Computed values

We ran PBE0@PBE on a nanosheet of α-MoO3 (2 layers) and found that its calculated smallest direct gap is 5.062 eV. Experimentally, MoO3 (orthorhombic alpha-MoO3, Pnma) has a smallest direct gap of 3.2 eV (nanostructure, diffuse reflectance spectroscopy).
We ran PBE+D3(BJ) on a nanosheet of monoclinic GaTe (1 layer) and found that its electron affinity is 3.5 eV.
We ran MACE-MPA-0 (machine-learned potential) on oxygen replacing nitrogen in TaNbN (P4/nmm) (1 in 8) and found that its substitution energy is -1.0 eV.
When Si substituting for Ga in Cu2InGaO4 (P-3m1) (1 in 4) is calculated with PET-MAD-S 1.6 (machine-learned potential), the substitution energy is -0.1 eV.
When a sheet of In2SeS (Cm) (2 layers) is calculated with PET-MAD-S 1.6+D3(BJ) (machine-learned potential), the cleavage energy is 0.3 J/m2.
We ran HSE06@PBE on AlAsN2O (0 1 0) (Cc) (8.7 Å film) and found that its ionization energy is 7.3 eV.
When NaScHgCd (P4mm) is calculated with PET-OMat-S (machine-learned potential), the shear modulus (Hill average) is 13.25 GPa, the Young's modulus (Hill average) is 34.51 GPa, the elastic constant C11 is 40.79 GPa, the elastic constant C12 is 28.49 GPa, the elastic constant C13 is 25.28 GPa and the elastic constant C33 is 29.75 GPa.
We ran PET-OMat-S (machine-learned potential) on Hf2CoCuGe2 (R3m) and found that its elastic constant C44 is 73.44 GPa, its Poisson's ratio (Hill average) is 0.266, its longitudinal speed of sound in a polycrystal is 4.763 km/s, its transverse speed of sound in a polycrystal is 2.689 km/s and its elastic Debye temperature is 346.0 K.
We ran GFN1-xTB (tight binding) on ordered Mo0.5W0.5Se2 (P-6m2) and found that its calculated widest gap near the Fermi level is 1.107 eV and its calculated gap between filled and empty levels is 1.107 eV. Experiment gives Mo0.5W0.5Se2 (monolayer, P63/mmc) an optical gap of 1.57 eV (monolayer, 300 K, photoluminescence).
We ran DFT-PBEsol on In2AlSb3 (1 0 0) (I-4m2) (9.1 Å film) and found that its surface energy is 0.5 J/m2.
We ran DFT-PBEsol on Ag2CuSn (Pmn21) and found that its volume is 17 Å³/atom.
We ran DFT-PBEsol on Si6BiGe5 (P1) (middle pair) and found that its calculated gap between filled and empty levels is 0.000 eV.
We ran DFT (r2SCAN) on SnGeSi4O12 (C222) (remark: doubtful) and found that its hole mass (harmonic mean over directions) is 2.348 m_e.
We ran DFT (r2SCAN) on a nanosheet of ordered W0.5Mo0.5SSe (Cm) (1 layer) (remark: doubtful) and found that its mean electron effective mass is 0.53 m_e.
We ran DFT-PBE on ordered NaTa0.5Nb0.5O3 (11-20) (R-3) (5.5 Å film) and found that its calculated band gap is 3.5 eV.
When hexagonal Gd2O3 (0001) (17.5 Å film) is calculated with DFT (r2SCAN) (remark: doubtful: it includes the strain energy of another functional's geometry), the surface energy is 0.9 J/m2.
We ran DFT (r2SCAN) on a neutral missing silicon atom (site 4 of 5) in Ge7Si5 (P3m1) (48-atom cell) and found that its mean outward shift of the defect site's first shell of neighbours is -0.160 Å and its largest shift of a host atom is 0.335 Å.
We ran PET-MAD-S 1.6 (machine-learned potential) on half-Heusler MgCuSn and found that its formation energy is -0.2 eV/atom.
When ordered Ta0.5Nb0.5As0.5P0.5 (Imm2) is calculated with PET-MAD-S 1.6 (machine-learned potential), the bulk modulus is 167 GPa.
When F substituting for O (2-fold site) in BaSr2MgGe2O8 (P-3m1) (1 in 16) is calculated with r²SCANh (remark: doubtful), the calculated widest gap near the Fermi level is 2.077 eV, the calculated gap between filled and empty levels is 1.418 eV, the net spin moment of the cell is 1 μB and the largest spin moment on one atom is 0.119 μB.
We ran hybrid DFT (HSE06) on neutral antisite selenium on the bismuth sublattice in Bi2Te2Se (R-3m) (35-atom cell) and found that its calculated gap between filled and empty levels is 0.118 eV and its largest spin moment on one atom is 0.113 μB.
We ran DFT-PBE on Ga2AlAs3 (P3m1) and found that its lattice constant a is 4.059 Å and its lattice constant c is 20.06 Å.
We ran DFT-PBE on BaZrAl4Si2Ge2 (P2/m) and found that its mean distance from Ge to its 4 nearest neighbours is 2.590 Å and its mean distance from Si to its 4 nearest neighbours is 2.536 Å.
We ran PBE+D3 on In2GaAs3 (11-20) (P3m1) (4.2 Å film) and found that its ionization energy is 5.1 eV.
We ran DFT (r2SCAN) on the (11-20) surface of Y2Ni2BiSb (R3m) (6.8 Å film) and found that its work function is 3.7 eV.
We ran DFT-PBEsol on calcium replacing yttrium in Y2Ge2O7 (C2/m) (1 in 6) and found that its net spin moment of the cell is 0.999 μB and its largest spin moment on one atom is 0.195 μB.
When neutral antisite copper on the platinum sublattice in L11 PtCu (R-3m) (32-atom cell, Cu-rich) is calculated with DFT-PBE, the formation energy is -0.1 eV.
When beta-NaS (11-20) (9.0 Å film) is calculated with DFT (LDA) (remark: doubtful: it includes the strain energy of another functional's geometry), the surface energy is 0.5 J/m2.
When a neutral native sulfur interstitial in ordered ZnTe0.75S0.25 (P-43m) (32-atom cell) is calculated with DFT-PBEsol, the calculated widest gap near the Fermi level is 1.253 eV and the calculated gap between filled and empty levels is 1.253 eV.
We ran DFT-PBEsol on a neutral missing silicon atom (site 2 of 2) in α-Si3N4 (28-atom cell) (remark: doubtful) and found that its largest spin moment on one atom is 0.318 μB.
We ran PET-OMat-S (machine-learned potential) on FeMoGe2 (P21) and found that its shear modulus (Hill average) is 73.44 GPa and its Young's modulus (Hill average) is 188.8 GPa.
We ran DFT-PBEsol on a neutral O vacancy in monoclinic NaOH (P21/m) (24-atom cell) and found that its mean outward shift of the defect site's first shell of neighbours is -0.767 Å and its largest shift of a host atom is 0.767 Å.